Simulation summary

r²SCAN run on hexagonal ZnTa₂N₄ (space group P6₃mc) finished: calculated min. direct gap = 1.66 eV
r²SCAN run on orthorhombic Ti₃Fe₃Ir₃Ga₂Ge (space group Imm2) finished: bulk modulus = 198 GPa
r²SCAN+rVV10 run on trigonal MgMnFeS₃ (space group P3m1) finished: formation enthalpy = -1.04 eV per atom
r²SCAN run on triclinic GaSiO₂ (space group P1) finished: formation enthalpy = -2.21 eV per atom
r²SCAN run on trigonal TiTaCr (space group P3m1) (remark: the magnetic order is undecided) finished: net spin moment = 0.14 μB/atom
HSE06 run on trigonal LiScBeP₂ (space group P3m1) finished: calculated min. direct gap = 1.68 eV
r²SCAN+rVV10 run on Sr2MoO5 (space group P21/c) finished: ρ = 4.37 g/cm^3, decomposition energy ΔEd (compound minus competing phases) = 92 meV per atom, cohesive energy = 5.81 eV per atom
r²SCAN run on triclinic In₂HfO₅ (space group P1̄) finished: ρ = 8.17 g/cm^3, decomposition energy ΔEd (compound minus competing phases) = 64 meV per atom, cohesive energy = 5.69 eV per atom
r²SCAN+rVV10 run on triclinic Nb₂VSe₉ (space group P1̄) finished: cell volume per atom = 21.2 Å^3/atom
r²SCAN run on rhombohedral Sr₂CrRuO₆ (space group R3̄) finished: calculated band gap = 0.65 eV
rev-vdW-DF2 run on SnGeSe3 (space group C2/m) finished: ρ = 5.09 g/cm^3, decomposition energy ΔEd (compound minus competing phases) = 43 meV per atom
r²SCAN+rVV10 run on Ge3SiTe5 (space group Pc) finished: formation enthalpy = -0.04 eV per atom
r²SCAN run on orthorhombic BiVO₄ (space group Cmc2₁) finished: net spin moment = 0.00 μB/atom
r²SCAN+U run on monoclinic CuMg₄Ni₃O₈ (space group C2/m) finished: ρ = 5.20 g/cm^3, decomposition energy ΔEd (compound minus competing phases) = 36 meV per atom
r²SCAN run on cubic InGe₅N₇ (space group F4̄3m) finished: formation enthalpy = 0.11 eV per atom
r²SCAN run on NbFe2Rh3 (space group P-62m) finished: highest magnetic moment on any atom = 2.93 μ_B, saturation magnetic polarisation Js = 0.00 T, unsigned degree of spin polarisation at EF = 0.00 %, energy change from FM to the most stable non-FM ordering = -12 meV per magnetic atom
HSE06+D3 run on HgCd4Te5 (space group R3m) finished: calculated band gap = 1.13 eV; vs lab value: HgCd4Te5 (alloy, F-43m): band gap 1.05 eV (300 K, optical transmission)
HSE06 run on monoclinic Ba₂InV₃O₁₁ (space group P2₁/c) finished: formation enthalpy = -2.62 eV per atom
r²SCAN+U+rVV10 run on orthorhombic MnGeTeO₆ (space group Pna2₁) finished: cell volume per atom = 11.8 Å^3/atom
r²SCAN+U run on orthorhombic NiGeO₃ (space group Pna2₁) finished: formation enthalpy = -1.63 eV per atom
r²SCAN run on tetragonal MgBe₂N₂ (space group P4̄m2) finished: net spin moment = 0.00 μB/atom
r²SCAN run on orthorhombic VMn₂C (space group Pnma) finished: formation enthalpy = -0.12 eV per atom
PBEsol+DMFT at 600 K with a fixed double counting, paramagnetic run on hexagonal NbS (space group P6̄m2) finished: DMFT-calculated electronic gap of the paramagnet = 0.0 eV, DMFT mass enhancement 1/Z = 1.11, Sommerfeld coefficient γ per formula unit from DMFT = 3.7 mJ/(mol K²), largest single-axis instantaneous local moment from dynamical mean-field theory = 1.72 μ_B, maximum persistent local moment μ_loc (one Cartesian component, paramagnetic DMFT) = 0.14 μ_B
r²SCAN run on trigonal AlB (space group P3̄m1) finished: ρ = 2.98 g/cm^3, decomposition energy ΔEd (compound minus competing phases) = 32 meV per atom, cohesive energy = 4.91 eV per atom, N(EF) = 0.20 per eV per atom
r²SCAN run on tetragonal Ag₃ZnO₂ (space group P4̄m2) finished: formation enthalpy = -0.52 eV per atom
r²SCAN run on orthorhombic CdFeO₃ (space group Pnma) finished: ρ = 6.88 g/cm^3, cohesive energy = 4.20 eV per atom, N(EF) = 0.084 per eV per atom
r²SCAN+U run on monoclinic Li₇Mn₂₀O₄₀ (space group Cm) (remark: the magnetic order is undecided) finished: highest magnetic moment on any atom = 3.42 μ_B, saturation magnetic polarisation Js = 1.11 T, energy change from FM to the most stable non-FM ordering = 0.0 meV per magnetic atom
r²SCAN run on hexagonal Pd₃InSi₄ (space group P6/mmm) finished: calculated band gap = 0.00 eV
r²SCAN run on rhombohedral SrSn₂As₂ (space group R3̄m) finished: bulk modulus = 44 GPa
r²SCAN+U run on monoclinic CaY₂Ti₂O₇ (space group Cm) finished: cell volume per atom = 12.5 Å^3/atom
r²SCAN run on monoclinic Th₂TcCo₃ (space group C2/m) finished: cell volume per atom = 17.3 Å^3/atom
HSE06 run on monoclinic TlMg₂OsO₆ (space group C2) finished: net spin moment = 0.00 μB/atom